Computed values

Q: What does DFT (PBEsol) give for Al6LaLuMn2 (space group Fm-3m, cubic)?
A: The Poisson's ratio (Hill average) is 0.282, the longitudinal speed of sound in a polycrystal is 5.482 km/s, the transverse speed of sound in a polycrystal is 3.020 km/s and the elastic Debye temperature is 377.7 K.

Task: estimate the DFT (r2SCAN) result for CuNV3 (space group Pm-3m, cubic).
Answer: Poisson's ratio (Hill average) 0.348, longitudinal speed of sound in a polycrystal 7.158 km/s, transverse speed of sound in a polycrystal 3.455 km/s and elastic Debye temperature 510.4 K

Q: What does DFT (PBEsol) give for Al4CoMnO8 (space group F-43m, cubic) (remark: not the ground state)?
A: The Poisson's ratio (Hill average) is 0.312, the longitudinal speed of sound in a polycrystal is 8.545 km/s, the transverse speed of sound in a polycrystal is 4.468 km/s and the elastic Debye temperature is 699.5 K.

Q: What does vdW-DF give for ZnTiBr6 (space group Fm-3m)?
A: The Poisson's ratio (Hill average) is 0.338, the longitudinal speed of sound in a polycrystal is 3.536 km/s, the transverse speed of sound in a polycrystal is 1.749 km/s and the elastic Debye temperature is 176.2 K.

Experiment gives TeZn (F-43m) a Poisson's ratio of 0.3 (isotropic average of measured elastic constants) and a longitudinal speed of sound of 3.8 km/s (298 K). Experiment gives TeZn (zincblende, F-43m) a Debye temperature of 223 K (from elastic constants, low-temperature limit).
Q: What does DFT (PBEsol) give for rock salt TeZn (space group Fm-3m, cubic)?
A: The Poisson's ratio (Hill average) is 0.323, the longitudinal speed of sound in a polycrystal is 3.759 km/s, the transverse speed of sound in a polycrystal is 1.922 km/s and the elastic Debye temperature is 226.6 K.

Task: estimate the DFT (PBEsol) result for In2Zn (space group Fm-3m, cubic).
Answer: Poisson's ratio (Hill average) 0.377, longitudinal speed of sound in a polycrystal 3.078 km/s, transverse speed of sound in a polycrystal 1.367 km/s and elastic Debye temperature 161.7 K

Task: estimate the DFT (PBEsol) result for Ni2O7Y2 (space group Fd-3m, cubic).
Answer: Poisson's ratio (Hill average) 0.277, longitudinal speed of sound in a polycrystal 7.739 km/s, transverse speed of sound in a polycrystal 4.296 km/s and elastic Debye temperature 648.2 K

Task: estimate the DFT (r2SCAN) result for AsCs2F6K (space group Fm-3m, cubic).
Answer: Poisson's ratio (Hill average) 0.297, longitudinal speed of sound in a polycrystal 3.847 km/s, transverse speed of sound in a polycrystal 2.066 km/s and elastic Debye temperature 254.7 K